CAM-B3LYP gives LuNaS2 [#166] (structure from r2SCAN relaxation) a theoretical least direct gap of 7.28 eV. When Cr2MgO4 (Fd-3m) is measured, the band gap is 3.1 eV (nanostructure). HSE06 predicts that spinel Cr2MgO4 has a theoretical least direct gap of 4.76 eV. In experiments on PbSrO3 (Pnma), the band gap is 1.76 eV (optical). HSE06 with spin-orbit coupling predicts that orthorhombic PbSrO3 (structure from r2SCAN relaxation) has a theoretical least direct gap of 1.36 eV. Measurements on CdLi2GeS4 (Pmn21) find a band gap of 3.15 eV. PBE0 predicts that wurtzite-stannite CdLi2GeS4 has a theoretical least direct gap of 4.16 eV. TASK predicts that Zn2MoO7Te [#4] (structure from r2SCAN relaxation) has a theoretical least direct gap of 4.18 eV. revPBE gives cubic perovskite MnTlCl3 [#221] a theoretical least direct gap of 2.81 eV. Measurements on TaYBa2O6 (Fm-3m) find a band gap of 4.6 eV (powder, diffuse reflectance). B3LYP predicts that cubic TaYBa2O6 has a theoretical least direct gap of 5.30 eV. HSE06+D3 predicts that Ag2KSbS3 [#2] has a theoretical least direct gap of 2.53 eV.